DFT results

1. PbTiO3 (space group Pm-3m, #221), lattice parameters set to PbSnO3 values: revPBE computed minimum direct band gap 1.747 eV
2. rutile GeO2: GLLB-SC computed minimum direct band gap 3.813 eV [observed: band gap 4.68 eV (rutile, 10 K, optical absorption)]
3. Cd2AsI (space group P3m1): r²SCAN+D3(BJ) computed minimum direct band gap 0.151 eV
4. ordered Ge0.25Si0.75O2 (space group C2, #5), (001)-plane biaxial strain: +4.5%, cell clamped out of plane: HSE06@PBE computed minimum direct band gap 6.257 eV